H3SBr in R3m, -3% strain applied along the [1-100] axis by rVV10 (remark: doubtful: it relaxed to a cell whose proportions differ from the given one's by over 8%) -> computed E_g (direct) 4.214 eV
CsRb2BiF6 in R3 by WC -> computed E_g (direct) 4.947 eV
CdSnP2 chalcopyrite by HSE12 -> computed E_g (direct) 1.432 eV; vs experiment: band gap 1.17 eV
MgZn5S4Te2 in Cm by DD-r²SCANH+SOC -> computed E_g (direct) 2.222 eV